Formula & Space group & System & lab value & Theory & Remark & Result \\
\hline
D1a MoNi$_4$ & - & -3% biaxial strain in the (001) plane & unstrained MoNi4 (I4/m): volume = 11.66 Å³/atom (diffraction) & r2SCAN & - & atomic volume 11.1 Å^3/atom \\
C$_3$Ge$_2$Si$_5$ & I$\bar{4}$m2, no. 119 & - & - & HISS & - & lowest zone-centre optic mode frequency (negative when imaginary) 88.62 cm-1 \\
Lu2O3 & P-3m1 & at 8 GPa & Lu2O3 (cubic, Ia-3) at ambient pressure: band gap = 5.8 eV & HSE06 & - & calculated E$_{gap}$ 5.85 eV \\
NiPSc$_2$ & Amm2, no. 38 & - & - & HSE06 & - & lowest zone-centre optic mode frequency (negative when imaginary) 167.2 cm-1 \\
Nb$_2$ScZn & P4/mmm, no. 123 & - & - & HSE06 & - & atomic volume 18.1 Å^3/atom \\
Ta4CoCuAl4 & Amm2 & - & - & PET-OMat-S (machine-learned potential) & - & atomic volume 15.4 Å^3/atom \\
InAl4P5 & Imm2 & +4.5% shear strain between [100] and [001] & - & r2SCAN & - & strain energy per atom 8.368 meV/atom; τ 2.775 GPa \\
AlO$_6$Pb$_2$Ta & Fm$\bar{3}$m, no. 225 & -2% biaxial strain in the (001) plane & - & SevenNet-l3i5 (machine-learned potential) & - & atomic volume 12.2 Å^3/atom \\
Al$_3$Ni$_2$Ti & P4/mmm, no. 123 & - & - & HSE06 & - & calculated E$_{gap}$ 0.00 eV \\
AlMg$_2$NaS$_4$ & I$\bar{4}$2m, no. 121 & - & - & HSE06 & - & calculated minimum direct band gap 4.531 eV \\
ReSSe$_3$Ti & P3m1, no. 156 & - & - & r2SCAN & - & DOS near E$_F$ (about ±0.2 eV) 0.557 states/eV per atom; spin polarisation near the Fermi level 63.61 %; maximum atom-resolved spin moment 0.847 Bohr magnetons \\
half-Heusler titanium cobalt antimonide & F$\bar{4}$3m, no. 216 & +2.4% biaxial strain in the (001) plane, other dimensions held & - & r2SCAN & - & strain energy per atom 20.88 meV/atom; mean in-plane stress σ$_∥$ (positive = tensile) 7.942 GPa \\
In$_2$Ni$_9$Sb & P$\bar{3}$m1, no. 164 & - & - & PBEsol & - & DOS near E$_F$ (about ±0.4 eV) 1.062 states/eV per atom; spin polarisation near the Fermi level -4.36 %; polycrystalline shear modulus in the Voigt-Reuss-Hill approximation 77.31 GPa; polycrystalline Young's modulus (Hill) 203.6 GPa; maximum zone-centre phonon frequency ω$_{max}$ of the modelled cell 266.9 cm-1; maximum atom-resolved spin moment 0.042 Bohr magnetons \\
CoRh$_3$Sn$_8$ & P422, no. 89 & - & - & r2SCAN & - & atomic volume 19.3 Å^3/atom \\
zinc-blende SiGe & F-43m & +1.2% biaxial strain in the (110) plane & - & HSE06 & - & calculated minimum direct band gap 2.285 eV; strain energy per atom 3.782 meV/atom; mean in-plane stress σ$_∥$ (positive = tensile) 2.322 GPa \\
AuH$_2$Li & R$\bar{3}$m, no. 166 & - & - & PBEsol & doubtful: the gap is so narrow that the bands may be inverted & hole eff. mass (directional harmonic avg.) 0.082 m_e \\
CoPTa$_4$ & I422, no. 97 & - & - & r2SCAN+SOC & - & calculated E$_{gap}$ 0.00 eV \\
InNSc$_2$Zn & P4/mmm, no. 123 & - & - & PBEsol & - & atomic volume 16.3 Å^3/atom \\
ScIn2N3 & Imm2 & - & - & r2SCAN & - & unit-cell parameter a 3.515 Å; b 10.51 Å; unit-cell parameter c 4.938 Å; theoretical density 5.766 g/cm3; ⟨d$_{NN}$⟩ 2.120 Å \\
L12 AlCu$_3$ & - & - & - & HSE06 & - & calculated E$_{gap}$ 0.00 eV \\
Mg2CdZnSe4 & Amm2 & - & - & r2SCAN-L & - & hole eff. mass (directional harmonic avg.) 0.472 m_e \\
Ta2Ti2GeSi & P4mm & +2.25% shear strain between [110] and [001] & - & HSE06 & - & calculated E$_{gap}$ 0.00 eV \\
Ba3Sr3P3ICl2 & Cm & - & - & r2SCAN & without LO-TO splitting & top zone-centre optical mode 249 cm-1 \\
ZnGa2SeSTe2 & #1 & under biaxial strain of -2% in the (100) plane & - & MACE-MPA-0+D3(BJ) (machine-learned potential) & - & atomic volume 25.6 Å^3/atom \\
ZnIn$_2$Se$_4$ (zinc indium selenide) & Fd$\bar{3}$m, no. 227 & - & ZnIn2Se4 (I-4): volume = 26.60 Å³/atom (diffraction) & PBEsol & - & atomic volume 24.5 Å^3/atom \\
Hg2MnZnS2Se2 & P1 & -1.5% biaxial strain in the (001) plane & - & HSE06 & - & calculated E$_{gap}$ 1.43 eV \\
S$_4$Se$_2$Sn$_3$ & C2/m, no. 12 & -4.5% uniaxial strain along [010] & - & HSE12 & - & calculated E$_{gap}$ 1.36 eV \\
Co$_3$Cu$_2$Ge & Cmmm, no. 65 & - & - & LDA & - & magnetic moment per atom 0.43 μB per atom \\
AgCaMgSi$_2$ & I$\bar{4}$m2, no. 119 & on the lattice of CaAgZnSi2 & - & PBEsol & - & calculated E$_{gap}$ 0.00 eV \\
Al$_2$LaSi$_2$ & P$\bar{3}$m1, no. 164 & +3% biaxial strain in the (0001) plane, other dimensions held & - & HISS & - & DOS near E$_F$ (about ±0.2 eV) 0.310 states/eV per atom; strain energy per atom 20.94 meV/atom; mean in-plane stress σ$_∥$ (positive = tensile) 4.766 GPa \\
CrNb$_5$ & Cmmm, no. 65 & -1.2% biaxial strain in the (010) plane & - & r2SCAN & - & longest Cr bond length in the first coordination shell 2.824 Å; (010) out-of-plane strain 1.833 % \\
OsPt$_2$ & P$\bar{3}$m1, no. 164 & - & - & PBEsol & - & electron-phonon resistivity at 300 K 11.2 micro-ohm cm \\